First-principles data

## CrO2 in Pbcn
r2SCAN meta-GGA results
volume: 9.3 A^3/atom
measured: CrO2 (P42/mnm): volume = 9.50 Å³/atom (diffraction)